formula  space group  case  functional  remark  result  observed
LiSr4B3N6  Im-3m, No. 229  -  HSE06  -  volume per atom 14.8 Å³/atom  volume = 14.80 Å³/atom (diffraction)
LaZnSi  I41md, No. 109  -  HISS  -  frequency of the lowest Γ-point optical mode (negative values denote imaginary frequencies) 99.77 cm^-1  -
Sr2ZnAl7  P-4m2, No. 115  -  HSE06  -  calculated band gap 0.00 eV  -
Na2PdPtP2S8  Fmmm, No. 69  -  r2SCAN+D3(BJ)-ATM  -  orientationally averaged effective hole mass (harmonic average) 1.433 m0; highest Gamma-point phonon wavenumber of the calculated cell 580.6 cm^-1; ΔH_mix relative to NaPdPS4 (I4/mcm) and NaPtPS4 (I4/mcm) -0.330 meV per atom  -
BeZn3Se4  I-42m, No. 121  -  PBEsol  -  heat of formation -0.69 eV per atom  -
GeSi3  I-42d, No. 122  ε_[100] = -3%, uniaxial  PBEsol  -  E(ε) − E(0) 6.543 meV per atom; stress along the uniaxial loading direction (positive for tension) -3.272 GPa  -
BaSrCd2O2S2  P3m1, No. 156  -  LDA+U  -  electron effective mass 0.22 m0  -
Cs2Rb2AuBr3  Cmmm, No. 65  -  r2SCAN+D4  doubtful  electron effective mass 1.01 m0  -